Task: estimate the DFT-PBEsol result for TlCl (Cmcm) (biaxial ε_∥ = -0.5%, (100) plane).
Answer: V/N 28.9 Å^3/atom
Experiment gives unstrained TlCl (Pm-3m) a volume of 29.68 Å³/atom (diffraction).

Q: What does PBE+D3 give for CuInCl4 (C2/m)?
A: The V/N is 23.5 Å^3/atom.

Task: estimate the DFT-PBE result for K4Ni8Ga (C2/m).
Answer: V/N 19.0 Å^3/atom

Task: estimate the PET-OMAD-S+D3(BJ) (machine-learned potential) result for Sc2GaN3 (C2/c).
Answer: V/N 10.4 Å^3/atom

Q: What does DFT-PBEsol give for MgNiZn (Imma)?
A: The V/N is 14.0 Å^3/atom.

Q: What does PET-OMat-S+D3(BJ) (machine-learned potential) give for NaNdS2 (R-3m)?
A: The V/N is 23.5 Å^3/atom.

Task: estimate the DFT-PBEsol result for LaMnPS (P4/nmm).
Answer: V/N 17.9 Å^3/atom

Task: estimate the MACE-MPA-0 (machine-learned potential) result for Pb4SSe2Te (Cm) (biaxial ε_∥ = -0.75%, (100) plane).
Answer: V/N 30.6 Å^3/atom

Task: estimate the WC result for TiVGe2 (Pmm2).
Answer: V/N 15.0 Å^3/atom

Task: estimate the DFT-r2SCAN result for CsCl-type LaZn.
Answer: V/N 26.5 Å^3/atom
In the lab, LaZn (Pm-3m) shows a volume of 26.37 Å³/atom (diffraction).

Task: estimate the DFT (LDA) result for CdCl2 (R-3m).
Answer: V/N 23.0 Å^3/atom
Experimentally, it has a volume of 24.94 Å³/atom (diffraction).

Task: estimate the DFT-PBE result for Si5C3Ge2 (Imm2) (uniaxial [001] strain of +3%).
Answer: V/N 13.9 Å^3/atom

Q: What does PET-MAD-S 1.6 (machine-learned potential) give for SnGeC2 (Cm) (+1% biaxial strain in the (001) plane)?
A: The V/N is 14.1 Å^3/atom.

Q: What does GFN1-xTB (tight binding) give for NbMo2TaS8 (Imm2)?
A: The V/N is 17.2 Å^3/atom.

Q: What does DFT (LDA) give for 4H-ZnS (P63mc)?
A: The V/N is 18.7 Å^3/atom.
Experimentally, ZnS (P63mc) has a volume of 19.81 Å³/atom (4-layer polytype, diffraction).

Q: What does DFT-PBE give for Sc2Hf5ZrN2 (Amm2) (-2.25% biaxial strain in the (100) plane)?
A: The V/N is 18.1 Å^3/atom.